titanium dioxide (space group Pca2$_{1}$), on the lattice of HfO2 | DFT (PBEsol) (remark: without LO-TO splitting) | highest Γ-point phonon frequency: 721 cm-1 [experimental value: unstrained TiO2 (rutile, P42/mnm): highest zone-centre phonon 24.78 THz (B2g mode, Raman scattering)]
rubidium graphite (space group P6/mmm) | DFT (PBEsol) | average volume per atom: 13.2 Å3/atom
CoFe$_{2}$Ni (space group R$\bar{3}$m) | DFT (PBEsol) (remark: doubtful) | electron spin polarization in an energy window around E$_{F}$: -39.78 %
CZTS (space group I$\bar{4}$2m) | DFT (PBEsol) | average volume per atom: 19.4 Å3/atom [experimental value: Cu2ZnSnS4 (I-4): volume 20.02 Å³/atom (293 K, diffraction)]
wurtzite GaSb (space group P63mc) | B3LYP | calculated minimum direct energy gap: 0.948 eV [experimental value: GaSb (P63mc): band gap 0.84 eV (nanostructure, monochromated valence EELS onset)]
tungsten disulfide, 2D sheet, -2% biaxial strain in its plane | GFN1-xTB (tight binding) (remark: without LO-TO splitting) | highest Γ-point phonon frequency: 462 cm-1
N$_{2}$NbV (space group Pmm2), +1.6% biaxial strain in the (001) plane, other dimensions held | DFT (PBE) | calculated bandgap: 0.00 eV
NiCu (space group R-3m) | DFT (PBE) | DOS near E$_{F}$ (about ±0.2 eV): 1.110 states/eV per atom | mean Fermi velocity ⟨v$_{F}$⟩: 2.728 10⁵ m/s | electron spin polarization in an energy window around E$_{F}$: -63.24 % | maximum site-projected spin moment: 0.475 Bohr magnetons | orientationally averaged unscreened plasma frequency: 5.622 eV | intraband plasma frequency ω$_{p}$ (E ∥ ab): 5.879 eV
CrGaMn$_{2}$N (space group P4/mmm), P4/mmm order with 33% unlike pairs | SevenNet-l3i5 (machine-learned potential) | aggregate shear-wave velocity V$_{S}$: 3.484 km s⁻¹ | θ$_{D}$^el: 522.9 K
Bi$_{5}$SbTe$_{9}$, 2D sheet | r2SCAN+rVV10 | E$_{vac}$ − E$_{CBM}$: 4.28 eV
hcp silver, -3.6% biaxial strain in the (0001) plane | EAM (force field) (remark: without LO-TO splitting) | highest Γ-point phonon frequency: 170 cm-1
LaMg$_{2}$O$_{6}$Sb (space group R$\bar{3}$) | MACE-MPA-0 (machine-learned potential) | average volume per atom: 13.2 Å3/atom
anti-Ruddlesden–Popper Ca4As2O (space group I4/mmm), +2% uniaxial strain along [001] | DFT (PBE) | directionally averaged hole effective mass (harmonic mean): 0.317 m0
BiNaO$_{6}$Zr$_{2}$ (space group P4mm) | DFT (PBEsol) (remark: doubtful) | directionally averaged hole effective mass (harmonic mean): 1.855 m0
ScPO4 (space group I-4), +0.8% biaxial strain in the (001) plane | DFT (PBE) (remark: doubtful) | m$_{e}$*: 7.24 m0
ordered HgSe$_{0.5}$Te$_{0.5}$ (space group R3m) | DFT (PBE) | lattice constant a: 4.571 Å | unit cell dimension c: 22.35 Å | ρ$_{calc}$: 7.486 g cm⁻³ | average nearest-neighbor distance ⟨d$_{NN}$⟩: 2.754 Å | minimum first-shell distance around Se: 2.705 Å | first-shell Se bond distance (max.): 2.768 Å
Cu$_{2}$GeMgTe$_{4}$ (space group I$\bar{4}$) | DFT (PBE) | average volume per atom: 29.8 Å3/atom
Ni2PdSn (space group Fm-3m), on the lattice of Ni2CuSn | DFT (r2SCAN) | DOS near E$_{F}$ (about ±0.2 eV): 0.512 states/eV per atom | mean Fermi velocity ⟨v$_{F}$⟩: 6.499 10⁵ m/s | maximum site-projected spin moment: 0.000 Bohr magnetons
lithium tantalate (space group P2$_{1}$/c) | hybrid DFT (HSE06) | calculated minimum direct energy gap: 5.614 eV [experimental value: LiTaO3 (R3c): smallest direct gap 4.9 eV (298 K)]
Cd$_{3}$O$_{7}$Zn$_{4}$ (space group Imm2) | DFT (PBEsol) | E$_{f}$: -1.25 eV per atom
CHfMoN (space group R3m) | DFT (PBE) | E$_{f}$: -0.76 eV per atom
Al$_{2}$CoCu (space group P4/mmm) | PET-OMat-S (machine-learned potential) (remark: without LO-TO splitting) | highest Γ-point phonon frequency: 354 cm-1
AgCu$_{2}$Sn (space group Pmn2$_{1}$) | DFT (PBEsol) | DOS near E$_{F}$ (about ±0.2 eV): 0.286 states/eV per atom
cubic ZrO2 (space group Fm-3m) | DFT (PBE) (remark: without LO-TO splitting) | highest Γ-point phonon frequency: 548 cm-1 [experimental value: ZrO2 (monoclinic, P21/c): highest zone-centre phonon 753 cm⁻¹ (powder, Raman spectroscopy)]